Compound  Space group  System  Theory  Remark  Result  observed
AlSiS3  #162  -  r²SCAN+D3(BJ)  -  calculated minimum vertical band gap 2.664 eV  -
intermetallic Mg2Ir3Zn3  #38  -  DFT (r2SCAN)  -  λ 0.268; electronic MFP λ_e (T = 300 K) 11.21 nm  -
silver lutetium bismuth telluride Ag2LuBiTe4  #10  -  DFT (PBEsol)  -  Debye characteristic temperature from elastic data 172.4 K  -
B2 PdIn  -  -  LDA+SOC  -  average volume per atom 16.6 Å^3/atom  -
lanthanum cobalt boride LaCo2B2  #139  (001)-plane biaxial strain: -3%  DFT (r2SCAN)  -  cell parameter a 3.473 Å; length of lattice vector c 10.59 Å; density 7.242 g cm⁻³; average nearest-neighbor distance 2.164 Å; min. La–1NN distance 3.022 Å; longest La–neighbour distance in the first coordination sphere 3.532 Å  unstrained LaCo2B2 (ThCr2Si2 type, I4/mmm): a = 3.61, c = 10.2 Å (polycrystal, powder X-ray diffraction)
cadmium zinc telluride Cd3Zn2Te5  #160  +3% uniaxial strain parallel to [11-20]  PET-OMat-S (machine-learned potential)  -  average volume per atom 34.0 Å^3/atom  -
SrCa2S3  P-3m1  -  DFT (r2SCAN)  -  calculated minimum vertical band gap 3.512 eV  -
LuFClI  #160  -  rVV10  -  electron effective mass m* 0.71 m0  -
GaBP2  #115  -  evGW@r²SCAN  -  calculated band-gap energy 1.50 eV  -
NaIrF6  R-3  +3% uniaxial strain along [1-100], other dimensions held  hybrid DFT (HSE06)  -  net magnetization 0.25 Bohr magnetons per atom  -
Bi3AsS3Te3  #6  keeping the Bi3SbS3Te3 lattice  r²SCAN+D3(BJ)  -  lowest optical-branch frequency at the BZ center (negative for an imaginary mode) -161.0 cm^-1  -
intermetallic Hf5Pd  #123  -  DFT (r2SCAN)  without LO-TO splitting  maximum zone-center phonon frequency (no LO-TO splitting) 145 cm^-1  -
In4GaP5  Imm2  -  PET-OMAD-S+D3(BJ) (machine-learned potential)  -  formation energy per atom -0.19 eV per atom  -
MgCuAl  Imma  -  hybrid DFT (HSE06)  -  average volume per atom 15.9 Å^3/atom  -
strontium gold arsenide Sr2AuAs  #166  -  hybrid DFT (HSE06)  -  electron effective mass m* 0.24 m0  -
tetragonal molybdenum dioxide  -  -  DFT (PBEsol)  -  lowest optical-branch frequency at the BZ center (negative for an imaginary mode) 145.8 cm^-1  -
W2N (ditungsten nitride)  #59  -  DFT (PBEsol)  -  density of states within about 0.4 eV of the Fermi energy 0.356 states/eV per atom; highest zone-center phonon frequency of the computed cell 585.6 cm^-1  -
In2Al3N5  R-3m  +2% uniaxial strain along [11-20]  DFT (r2SCAN)  -  E_strain 4.296 meV atom⁻¹; applied uniaxial stress (σ > 0 for tension) 6.976 GPa  -
Sr2PCl  R-3m  -  DFT (PBEsol)  -  electron effective mass m* 0.44 m0  -
Mo4Se5STe2  #1  -  rVV10  -  average volume per atom 22.3 Å^3/atom  -
SrNiTeO6  #149  -  hybrid DFT (HSE06)  -  calculated minimum vertical band gap 3.334 eV  -
IrCoGeSi  #31  -  DFT (r2SCAN)  -  average volume per atom 13.5 Å^3/atom  -
PCl3 (phosphorus trichloride)  #173  under 1.5 GPa  N12-SX  -  calculated band-gap energy 4.92 eV  -
WB2 (tungsten diboride)  #59  -  DFT (PBEsol)  -  average volume per atom 9.4 Å^3/atom  WB2 (P6/mmm): volume 8.03 Å³/atom (diffraction)
barium calcium arsenide Ba3Ca2As4  #12  -  DFT (r2SCAN)  -  average volume per atom 32.9 Å^3/atom  -
silver aluminum silicide AgAl4Si  #123  -  PET-OMat-S (machine-learned potential)  -  compression modulus 78 GPa  -
lithium gold chloride Li4AuCl3  #221  -  DFT (PBEsol)  -  electron effective mass m* 0.43 m0  -
full-Heusler MnCo2Al  -  (001)-plane biaxial strain: -0.8%  DFT (r2SCAN)  -  lowest optical-branch frequency at the BZ center (negative for an imaginary mode) 246.8 cm^-1  -
Ag2ZnSiO4  I-4  -  AM05  -  electron effective mass m* 0.29 m0  -
manganese palladium germanide Mn4Pd4Ge  #139  keeping the Ag4Pd4Ge lattice  DFT (r2SCAN)  -  average nearest-neighbor distance 2.681 Å; ⟨d⟩ from the Mn site to its 12 NNs 2.816 Å  -
intermetallic Y2Ni2Ga  #71  (001)-plane biaxial strain: -1.5%  DFT (r2SCAN)  -  lowest optical-branch frequency at the BZ center (negative for an imaginary mode) 124.8 cm^-1  -
TlPSSe2  #71  -  DFT (PBEsol)  -  calculated band-gap energy 0.76 eV  -